Simulation summary

formula; symmetry; theory; result; expt.
cubic BeTaTc2; Fm-3m, No. 225; r2SCAN; "theoretical density 11.52 g/cm^3; E_hull (compound itself excluded from the hull) 377 meV atom⁻¹; crystal binding energy relative to isolated atoms 6.16 eV atom⁻¹; density of states at the Fermi level 0.84 per eV per atom"; -
orthorhombic C2N2S2Sr; Pnnm, No. 58; PBEsol; ΔEf -0.40 eV atom⁻¹; -
tetragonal Ge2Ru2Yb; I4/mmm, No. 139; r2SCAN; ΔEf -0.61 eV atom⁻¹; -
Hg3Cl2; C2/m; r2SCAN+rVV10; calculated energy band gap 1.64 eV; -
cubic CaPtYZn; F-43m, No. 216; PBEsol; "theoretical density 7.70 g/cm^3; density of states at the Fermi level 0.63 per eV per atom"; -
orthorhombic AgGaS2; C222, No. 21; HSE06; calculated energy band gap 2.05 eV; AgGaS2 (chalcopyrite, I-42d): band gap 2.55 eV
layered perovskite Nd2O7Ti2; -; PBEsol; ΔEf -3.37 eV atom⁻¹; -
orthorhombic Bi2KPtRb; Cmcm, No. 63; r2SCAN+rVV10; total magnetic moment per atom 0.00 μB/atom; -
orthorhombic In2LiMg; Pmm2, No. 25; r2SCAN, for the best-conducting or the mean polarisation; Epl of the lowest plasmon mode (best-conducting or average polarization) 11.41 eV; -
tetragonal Au4Ho; I4/m, No. 87; r2SCAN; cell volume per atom 18.9 Å^3/atom; volume 18.48 Å³/atom (diffraction)
stibnite S3Sb2; Pnma, No. 62; r2SCAN+D4; "m*_DOS,e 1.61 m0; minimum CB to CB+1 separation ΔE_min around the CBM 0.00 eV; smallest principal value of the conduction-band effective mass tensor 0.18 m0; m*e along the heaviest axis 7.36 m0; splitting between the lowest and next conduction bands at the conduction band minimum 0.00 eV; density of states effective mass of holes mdh 1.24 m0"; -
rhombohedral GeI3Rb; R3c, No. 161; r2SCAN+rVV10; calculated smallest valence-to-conduction band separation at the same k-point 1.01 eV; -